Simulation summary

crystal & space group & case & lab value & functional & computed band gap [eV] \\
\hline
ZnSiN2 & R-3m & -1.6% biaxial strain in the (0001) plane & - & DFT (LDA) & 2.4 \\
zinc-blende ZnSe & F-43m & +1.5% biaxial strain in the (001) plane & unstrained ZnSe (F-43m): band gap = 2.8 eV (bulk) & PBE0@PBE & 3.0 \\
rock-salt CaSe & - & biaxially strained by +2.4% in the (001) plane & unstrained CaSe (NaCl structure, Fm-3m): band gap = 3.85 eV (2 K, indirect, X-Gamma) & hybrid DFT (HSE06) & 3.1 \\
NaTlO2 & R-3m & -3% biaxial strain in the (0001) plane & - & DFT (LDA) & 0.7 \\
Ruddlesden-Popper Sr$_2$TiO$_4$ & I4/mmm, #139 & -1.5% uniaxial deformation along [001] & unstrained Sr2TiO4 (K2MgF4-type layered perovskite, I4/mmm): band gap = 3.46 eV (powder, diffuse reflectance spectroscopy) & DFT (PBEsol) & 1.9 \\
cubic KTaO$_3$ & - & -1.5% uniaxial deformation along [001] & KTaO3 (Pm-3m): band gap = 3.6 eV (n-type) & HSE06@PBE & 3.9 \\
w-BAs & - & - & BAs (cubic (zinc blende), F-43m): band gap = 1.82 eV (single crystal, 300 K, UV-visible absorption) & DFT (PBE) & 1.1 \\
rock-salt TlCl & Fm-3m & - & TlCl (cubic, Pm-3m): band gap = 3.2 eV & GW (G₀W₀@PBE) & 3.5 \\
RbS$_2$ & I4/mmm, #139 & - & - & DFT (r2SCAN) & 0.0 \\
BePd$_2$ & I4/mmm, #139 & - & - & rSCAN & 0.0 \\
ZrVC & R3m, #160 & with the lattice vectors of ZrTiC & - & revPBE & 0.0 \\
hR3-CaSi$_2$ & - & +1.2% uniaxial deformation along [11-20] & unstrained CaSi2 (3-layer polytype, R-3m): band gap = 0 eV (metallic, no gap) & DFT (r2SCAN) & 0.0 \\
InScN2 & R3m & on the lattice of InAlN2 & - & DFT (PBE) & 1.7 \\
InN & - & biaxially strained by -1.5% in the (0001) plane & unstrained InN (P63mc): band gap = 0.68 eV (300 K, direct) & r²SCANh & 0.7 \\
CdTe & - & - & band gap = 1.56 eV (bulk) & DFT (PBE) & 0.6 \\
alpha-AlF$_3$ & - & biaxially strained by -3% in the (0001) plane & unstrained AlF3 (R-3c): band gap = 11.0 eV (approximate value) & PBE0@PBE & 11.3 \\
antiperovskite Ca3PbO & Pm-3m & - & - & DFT (PBEsol) & 0.0 \\
Si & - & at a pressure of 6 GPa & Si (diamond structure, Fd-3m) at ambient pressure: band gap = 1.1 eV (0 K) & SCC-DFTB (tight binding) & 1.9 \\
ScAl$_2$In & P4/mmm, #123 & - & - & DFT (PBEsol) & 0.0 \\
Al$_6$PN$_5$ & P31m, #157 & - & - & DFT (PBE) & 3.1 \\
NaSbF$_6$ & Fm-3m, #225 & +3% axial strain along [111] at fixed cross-section & - & HSE06@PBE & 7.7 \\
zinc-blende SiGe & F-43m & - & Si0.5Ge0.5 (alloy, amorphous): optical gap = 1.45 eV (film, hydrogenated a-Si,Ge:H, about 50 at.% Ge, glow discharge, Tauc plot) & optB86b-vdW & 0.6 \\
ordered In$_{0.5}$Al$_{0.5}$P & P3m1, #156 & biaxially strained by -1.5% in the (0001) plane & In0.5Al0.5P (alloy, F-43m): smallest direct gap = 2.61 eV (film, 6e+17 carriers per cm³, p-type cladding layer in laser structure, photoreflectance) & B3LYP & 2.6 \\
TaInS2 & P-6m2 & - & - & r²SCAN+SOC & 0.0 \\